Computed values

PBE+D3(BJ) predicts that Ga₂SeS [#187] has a bulk modulus of 34 GPa. MACE-MPA-0 (machine-learned potential) predicts that CsCl-type MgPd [#221] has a bulk modulus of 87 GPa. SevenNet-0 (machine-learned potential) predicts that infinite-layer CuCaO₂ has a bulk modulus of 114 GPa. Experiment gives it a bulk modulus of 96 GPa. EAM (force field) predicts that Co₁₂TaTi₃ [#166] has a bulk modulus of 167 GPa. PBEsol gives SiC [#187] a bulk modulus of 200 GPa. When SiC (3C, F-43m) is measured, the bulk modulus is 218 GPa (XRD). SevenNet-0 (machine-learned potential) predicts that GaSc₃H₁₂ [#166] has a bulk modulus of 19 GPa. PBE gives rock salt ZnO [#225] (remark: doubtful) a bulk modulus of 166 GPa. Experiment gives it a bulk modulus of 202.5 GPa (powder, 300 K, high-pressure X-ray diffraction). PBEsol predicts that Zr₂SrBaO₆ [#225] has a bulk modulus of 164 GPa. revPBE+D3(BJ) gives B₃P₂Sb [#44] a bulk modulus of 149 GPa. PET-OMat-S (machine-learned potential) gives Mo₂Hf₃N₅ [#166] a bulk modulus of 268 GPa. PBE predicts that VAgO₃ [#227] has a bulk modulus of 142 GPa. PET-OMat-S (machine-learned potential) predicts that CuCdO₂ [#115] has a bulk modulus of 107 GPa.